With TM, we obtain for La2ZnPtO6 (R-3) a volume of 13 Å³/atom. With r2SCAN meta-GGA, we obtain for In4SnSb2Se (Ama2, no. 40) a volume of 34 Å³/atom. Calculations on C20H20F6O4PS12 (P-1) (-0.75% uniaxial strain along [010]) with r²SCAN+D4 yield a volume of 12 Å³/atom. When unstrained C20H20F6O4PS12 (P-1) is measured, the volume is 12.20 Å³/atom (293 K, diffraction). Calculations on Au6In2SnSb (P-6m2, no. 187) with DFT (PBEsol) yield a volume of 21 Å³/atom.